Simulation summary

compound & symmetry & system & functional & remark & result & observed \\
\hline
BeLi$_{2}$Cl$_{4}$ & #62 & - & r2SCAN & - & density 2.07 g/cc; energy relative to the most stable decomposition products -11 meV per atom; cohesion energy 3.64 eV per atom & - \\
strontium magnesium molybdate & #225 & no spin & r2SCAN & - & bulk modulus B 145 GPa & - \\
L10 NiCo & #123 & - & r2SCAN & - & maximum on-site magnetic moment 2.00 μ_B; net magnetization 1.41 T; magnitude of the spin polarization at the Fermi level 57 %; E(lowest non-FM order) − E(FM) 121 meV per magnetic atom & Co0.5Ni0.5 (alloy, Fm-3m): saturation moment per atom = 1.14 μB; NiCo (alloy, Fm-3m): ordered moment = 1.8 μB (for Co, neutron diffuse scattering) \\
TaMnLaSrO$_{6}$ & #7 & - & r2SCAN+U & - & maximum on-site magnetic moment 4.22 μ_B; net magnetization 0.00 T; E(lowest non-FM order) − E(FM) -5 meV per magnetic atom & - \\
GaNi$_{6}$Si & #123 & - & r2SCAN+DMFT at 600 K with a fixed double counting & - & magnetic-ion contribution to the states at the poorer edge of the DMFT gap (0 if there is no gap or a wide band sets it) 0.00 % & - \\
Sc2AsO2 & I4/mmm & - & r2SCAN & - & magnetization M 0.0 μB/atom & - \\
A-site-ordered perovskite Fe$_{4}$Cu$_{3}$NdO$_{12}$ & - & - & r2SCAN+U+rVV10 & 4f levels left out & computed E$_{g}$ 1.0 eV & - \\
CuAsTe & Pnma & - & r2SCAN & - & magnetization M 0.0 μB/atom & - \\